Simulation summary

[optB88-vdW] carlinite (Tl₂S): formation energy = -0.39 eV per atom; vs observed: Tl2S (R-3): formation enthalpy = -97.1 kJ/mol (298 K)
[rev-vdW-DF2] inverse spinel CoGa₂O₄ in Imma: formation energy = -1.62 eV per atom
[LDA] monoclinic ZnAs₂: formation energy = -0.11 eV per atom; vs observed: formation enthalpy = -41.8 kJ/mol (single crystal, 298.15 K)
[LAK] rhombohedral LiBaB₉O₁₅ in R-3c: formation energy = -2.67 eV per atom
[B3LYP] tetragonal YB₄ in P4/mbm: formation energy = -0.62 eV per atom; vs observed: formation enthalpy = -261.7 kJ/mol (UB4 type, 298 K, reaction calorimetry with Pt)
[optB88-vdW] rhombohedral VCl₃ in R-3: formation energy = -1.51 eV per atom; vs observed: formation enthalpy = -581 kJ/mol (BiI3 type)
[LDA] orthorhombic Mg₂Cu in Fddd: formation energy = -0.11 eV per atom; vs observed: formation enthalpy = -29.41 kJ/mol (calorimetry)
[PBEsol] szomolnokite (FeSO₄·H₂O) in C2/c: formation energy = -1.24 eV per atom; vs observed: formation enthalpy = -1243.7 kJ/mol for FeSO4(H2O), or -1.4322 eV/atom (298 K)